First-principles data

Formula & Symmetry & System & Functional & Result & lab value \\
\hline
RbVBr$_{3}$ & P6$_{3}$/mmc & -0.75% uniaxial deformation along [1-100] & r2SCAN & lattice constant a 7.417 Å; unit-cell parameter c 6.457 Å; calculated density 4.041 g/cm³; mean distance to the closest neighbouring atom 2.855 Å; shortest V–neighbor distance in the first coordination shell 2.642 Å; longest center-to-vertex distance in the V coordination polyhedron 2.644 Å & unstrained RbVBr3 (P63/mmc): a = 7.408, c = 6.28 Å (diffraction) \\
PbGe$_{2}$Cl$_{6}$ & C2/m & -3% uniaxial deformation along [100] & r2SCAN+rVV10 & lattice constant a 12.58 Å; lattice parameter b 7.789 Å; unit-cell parameter c 6.010 Å; calculated density 3.351 g/cm³; mean distance to the closest neighbouring atom 2.397 Å; shortest Ge–neighbor distance in the first coordination shell 2.333 Å & - \\